How well do first-principles methods describe Lu6MoSb2 (P-62m)?

Volume: expt.: 25.83 Å³/atom (diffraction) | calculated: PBE 26.27 Å³/atom; r2SCAN 25.85 Å³/atom; r2SCAN+rVV10 25.47 Å³/atom